Simulation summary

r2SCAN fit to orders gives MnGa2Se4 [I-4] (transition: Néel) a Curie-Weiss temperature from energy mapping of -40 K. Measurements on it find a Curie-Weiss temperature of -23 K (give or take 2, by magnetic susceptibility, on a powder).
GGA-PBE gives Cs3 O4 V1 [Pmmn] an atomic volume of 24.4 A^3/atom.
r²SCAN gives Cd1 Te2 Zn1 [I-42d] an atomic volume of 31.7 A^3/atom.
r2SCAN+rVV10 gives Br1 F1 [Cmc21] an atomic volume of 22.0 A^3/atom.
HSE gives K1 Nb3 O10 Ra2 [P1] an E_f of -2.80 eV/atom.
r²SCAN gives Ba2 Cd9 Zn8 [R-3m] an atomic volume of 21.4 A^3/atom.
r2SCAN+rVV10 gives alpha-Sr2CrO4 [I4/mmm] an atomic volume of 12.7 A^3/atom. Experimentally, Sr2CrO4 (Pna21) has a volume of 14.80 Å³/atom (diffraction).
r²SCAN predicts that 4H-BaMnO3 has a largest local moment of 2.42 μB, a net magnetization of 0.00 T and a FM stabilisation energy against the most favourable competing order of -88 meV per magnetic atom. Experimentally, BaMnO3 (P63cm) has an ordered moment of 1.31 μB (for Mn, at 1.7 K, by neutron diffraction, on a powder).
r²SCAN gives Cs2 Pd3 Se4 [R-3m] an E_f of -0.86 eV/atom.
GGA-PBE predicts that As3 Bi4 K3 [P-3] has a magnetic moment of 0.00 μ_B/atom.
r²SCAN gives Cs3 Mn2 O8 [R-3m] a volumetric mass density of 4.13 g/cm3, a formation energy with respect to competing phases of -14 meV/atom, a cohesive energy Ec of 4.15 eV/atom and a total DOS at the Fermi energy of 0.58 per eV per atom.
r²SCAN gives Li2 Mg1 Se4 Si1 [Pmn21] a high-frequency dielectric constant ε∞ (r2SCAN) of 4.48.
r2SCAN+rVV10 predicts that Lu3BO6 [Cmc21] has a volumetric mass density of 9.25 g/cm3, a formation energy with respect to competing phases of 59 meV/atom and a cohesive energy Ec of 7.31 eV/atom.
diffusion Monte Carlo on cohesion (with LDA's fixed nodes, against r2SCAN+rVV10) gives (C3H10N)(BF4) [P21/m] a cohesive energy correction ΔE_coh from diffusion quantum Monte Carlo of 0.02 eV/atom.
r²SCAN predicts that Rb2HgS2 [Ibam] has an atomic volume of 32.4 A^3/atom.
r2SCAN+U predicts that Ba1 Fe1 O4 Sr1 [Aea2] has an atomic volume of 14.2 A^3/atom.
HSE gives Br3 Cl1 Zr2 [Pm] a calculated direct band gap of 0.91 eV.
r²SCAN predicts that CdCl2-type NiCl2 [R-3m] has a magnetic moment of 0.00 μ_B/atom.
GGA-PBE predicts that trirutile LiFe2F6 [P42/mnm] has an atomic volume of 11.5 A^3/atom. In experiments on LiFe2F6 (P42nm), the volume is 11.34 Å³/atom (diffraction).
r2SCAN+rVV10 gives F2 H2 Na2 O10 S3 [C2] an E_f of -1.66 eV/atom.
r2SCAN+rVV10 predicts that O'3-NaMnO2 has a volumetric mass density of 4.31 g/cm3, a formation energy with respect to competing phases of -65 meV/atom and a cohesive energy Ec of 4.69 eV/atom. As measured, NaMnO2 (β, Pmmn) has a density of 4.2 g/cm³.
r²SCAN gives EuMnSbF [P4/nmm] (remark: the magnetic order is undecided) a largest local moment of 6.73 μB, a net magnetization of 0.00 T and a FM stabilisation energy against the most favourable competing order of -163 meV per magnetic atom.
r²SCAN gives NaRh2O3(OH) [P21/m] an E_f of -1.16 eV/atom.
r2SCAN+rVV10 predicts that Al1 As4 Ca3 Na3 [P63mc] has a calculated direct band gap of 1.25 eV.